Simulation summary

LAK run on LaBiSc₂O₆ in P4/mmm, No. 123 finished: calculated electronic band gap = 2.2 eV
HSE06@PBE run on Cs₂FBr in P4/mmm, No. 123 finished: calculated electronic band gap = 5.5 eV
PBEsol run on GaB2N2P in P3m1, at 15 GPa finished: calculated electronic band gap = 0.3 eV
HSE06@PBE run on wurtzite AlSb in P63mc finished: calculated electronic band gap = 1.6 eV; vs observed: AlSb (sphalerite, F-43m): band gap = 1.6 eV (298 K)
revPBE+D3(BJ) run on Pb4C3Ge in P-4m2, +3% biaxial strain in the (001) plane, other dimensions held finished: calculated electronic band gap = 0.0 eV
PBEsol run on Fe₃Co₂Ni₇ in Pmmm, No. 47 finished: calculated electronic band gap = 0.0 eV
revPBE run on Zn4SSeTe2 in P3m1 finished: calculated electronic band gap = 0.4 eV
PBE run on Ba₂AgSb in Fm3̄m, No. 225 (remark: doubtful: the k-points may have missed a band edge, or a crossing of bands) finished: calculated electronic band gap = 0.2 eV
GW (G₀W₀@PBE) run on BaSrTi2O6 in Pm, at 2 GPa finished: calculated electronic band gap = 3.7 eV; vs observed: Ba0.5Sr0.5TiO3 (alloy, Pm-3m): optical gap = 3.05 eV (film, spin-coated at 5500 rpm on Si, annealed at 850 C, Tauc plot from reflectance)
GW (G₀W₀@PBE) run on GaAl2P3 in P3m1, on the lattice of GaAl2As3 finished: calculated electronic band gap = 1.9 eV
GW (G₀W₀@PBE) run on Mo₂S₂SeTe in P3m1, No. 156, ε_biax = -2% in the (0001) plane finished: calculated electronic band gap = 0.9 eV
PBE0@PBE run on NaNbN₂ in R3̄m, No. 166, [11̄00] axis strained uniaxially by -1% finished: calculated electronic band gap = 2.6 eV
LDA run on Ni3Sn2Bi2 in C2/m, +1.5% biaxial strain in the (001) plane, other dimensions held finished: calculated electronic band gap = 0.0 eV
r2SCAN run on NbMo₃Se₈ in P6̄m2, No. 187, same cell size and shape as NbMo₃S₈ finished: calculated electronic band gap = 0.0 eV
HSE06@PBE run on CsCaBr₃ (cesium calcium bromide) in P6₃/mmc, No. 194 finished: calculated electronic band gap = 5.6 eV
GW (G₀W₀@PBE) run on Li₅TaO₅ in C2/m, No. 12 finished: calculated electronic band gap = 5.7 eV
HSE06 run on HgSiO₃ in C2/m, No. 12 finished: calculated electronic band gap = 1.7 eV
HSE06@PBE run on ZnSnO₃ (zinc metastannate) in R32, No. 155, ε_biax = -1% in the (0001) plane finished: calculated electronic band gap = 3.1 eV; vs observed: unstrained ZnSnO3 (R-3): optical gap = 3.7 eV (at an unstated temperature, by optical absorption)
HSE06@PBE run on Sn₂SSe₃ in P3̄m1, No. 164, [11̄00] axis strained uniaxially by +1% finished: calculated electronic band gap = 1.0 eV
WC run on Zr₃Ti₃MoN₇ in Cm, No. 8 finished: calculated electronic band gap = 0.0 eV
PBEsol run on Sr₃HfTi₂O₉ in P4/mmm, No. 123, ε_biax = +0.8% in the (110) plane finished: calculated electronic band gap = 1.7 eV
HSE06@PBE run on W2S3Se in P3m1 finished: calculated electronic band gap = 1.3 eV
PBEsol run on Mg₂AuIn in Pmm2, No. 25 finished: calculated electronic band gap = 0.0 eV
HSE06@PBE run on ZB indium phosphide finished: calculated electronic band gap = 1.1 eV; vs observed: band gap = 1.34 eV (zinc blende, 300 K)